Calculated properties

1. orthorhombic MnFe<sub>6</sub>Al<sub>5</sub> (Cmmm, orthorhombic), (010) face, 12.0 Å thick film: PBEsol net magnetic moment 0.6 μB per atom
2. Ag14GaGe (Amm2), neutral Ga interstitial, 32-atom cell, from the pure elements: HSE06 (remark: doubtful: it includes the strain energy of another functional's geometry) formation energy 1.8 eV
3. orthorhombic BaY<sub>3</sub>Ru (Pmma, orthorhombic): PET-MAD-S 1.6 (machine-learned potential) bulk modulus 24 GPa
4. orthorhombic TaMo<sub>4</sub>N<sub>5</sub> (Amm2, orthorhombic), neutral vacancy on the N sublattice (site 2 of 5), 50-atom supercell, referenced to the pure elements: HSE06 (remark: doubtful: it includes the strain energy of another functional's geometry) formation energy -0.4 eV
5. RhAs (Pnma), (100) surface, 14.1 Å film: r2SCAN+rVV10 computed band gap 0.0 eV [measured: bulk RhAs (B31, Pnma): band gap = 0 eV (a metal, no gap)]
6. NbMo11Al4 (I-42m), neutral Nb-on-Mo antisite (site 3 of 3), 32-atom cell, from the pure elements: vdW-DF3-opt1 (remark: doubtful: it includes the strain energy of another functional's geometry) formation energy -0.1 eV
7. Hg8STe7 (Fmm2), Al substituting for Hg (site 2 of 4), 1 in 16: HSE06 (remark: doubtful) substitution energy -0.5 eV
8. CrB-type ScSi (Cmcm, orthorhombic): r2SCAN lattice constant a 3.995 Å, lattice constant b 9.894 Å, lattice constant c 3.660 Å [measured: a = 3.988, b = 9.882, c = 3.659 Å (powder, experimental cell quoted from ICSD 42946, on the paper's own axes)]
9. δ-Pd2Al3 (P-3m1): r2SCAN lattice constant a 4.218 Å, lattice constant c 5.161 Å [measured: a = 4.227, c = 5.167 Å (δ)]
10. rhombohedral Y<sub>2</sub>PTe (R-3m, rhombohedral): PBEsol volume 25 Å³ per atom
11. tetragonal Ti<sub>5</sub>Te<sub>4</sub> (I4/m, tetragonal), Cr incorporated on the Ti sublattice (12-fold site), substitution level 1/15: SOGGA (remark: doubtful: it includes the strain energy of another functional's geometry) substitution energy 1.4 eV
12. Sr2TeI2 (C2/m): HSE06+D3 computed band gap 3.6 eV